First-principles data

compound & symmetry & case & method & remark & result & experiment \\
\hline
Au3Cd & Pm-3m & - & PET-OMAD-S (machine-learned potential) & without LO-TO splitting & ω_max(Γ) 146 cm^-1 & - \\
N2NbRu & P-6m2 & - & PET-OMat-S (machine-learned potential) & - & volume per atom 11 A^3/atom & - \\
RuCuAl & I4mm & - & GGA-PBEsol & - & volume per atom 13 A^3/atom & - \\
C2MoTaV & R3m & - & r²SCAN & without LO-TO splitting & ω_max(Γ) 667 cm^-1 & - \\
potassium lanthanum sulfide & R-3m & +3% (0001) biaxial strain & DFT-LDA & - & strain energy per atom 14.40 meV atom⁻¹; average in-plane stress (tensile positive) 2.742 GPa & - \\
Cl4Li3Na & Pm-3m & - & PET-OMAD-S (machine-learned potential) & - & LiCl–NaCl mixing energy (Fm-3m endmembers as reference) 33.15 meV atom⁻¹ & - \\
reidite (zirconium(IV) silicate) & - & - & PET-OMAD-S (machine-learned potential) & - & incompressibility 235 GPa & ZrSiO4 (zircon, tetragonal, I41/amd): bulk modulus = 227 GPa (single crystal, high-pressure single-crystal XRD) \\
rutile zinc(II) fluoride & P4_2/mnm & - & GGA-PBEsol & - & cell parameter a 4.719 Å; cell length c 3.129 Å; volumetric mass density 4.928 g/cc; average nearest-neighbor distance ⟨d_NN⟩ 2.028 Å; minimum first-shell coordination distance d_min of F 2.028 Å; distance from F to its farthest first-shell neighbor 2.040 Å & a = 4.73, c = 3.146 Å (tetragonal), density = 4.95 g/cm³ (rutile, 296 K, X-ray density) \\